First-principles data

| Compound | Symmetry | System | Functional | Remark | Result | lab value |
|---|---|---|---|---|---|---|
| ZrAl2Si | I4/mmm, tetragonal | - | TM | - | computed electronic band gap 0.00 eV | - |
| CaGeN | P4/nmm | +1% uniaxial strain along [001] | MACE-MPA-0 (machine-learned potential) | - | cell volume per atom 16.1 Å3/atom | - |
| HgCd3O4 | Pmmm, orthorhombic | uniaxial strain ∥ [010]: +3%, transverse dimensions constant | DFT (PBEsol) | without LO-TO splitting | ω_max(Γ) 379 cm-1 | - |
| Cu3AsS4 | P-43m, cubic | (001) in-plane biaxial strain of +0.8% | hybrid DFT (HSE06) | - | cell volume per atom 18.5 Å3/atom | unstrained Cu3AsS4 (Pmn21): volume = 18.27 Å³/atom (diffraction) |
| CrGe2 | Fmmm | - | PET-OMat-S (machine-learned potential) | - | cell volume per atom 14.1 Å3/atom | - |
| TaNbCuAl3 | R3m, rhombohedral | -1% uniaxial deformation along [1-100] | DFT (r2SCAN) | - | average transverse strain 0.182 % | - |
| RbKNaTaSe4 | I-4, tetragonal | - | r2SCAN+D3(BJ)-ATM | - | relative permittivity εr (electronic contribution, averaged over directions) 3.799; zero-frequency electronic refractive index (directional average) 1.949; birefringence (ne − no) -0.018 | - |
| MgLaNi2Zn2 | P-3m1, trigonal | - | DFT (r2SCAN) | - | D(E) averaged from about 0.2 eV below to about 0.2 eV above EF 0.449 states/eV per atom | - |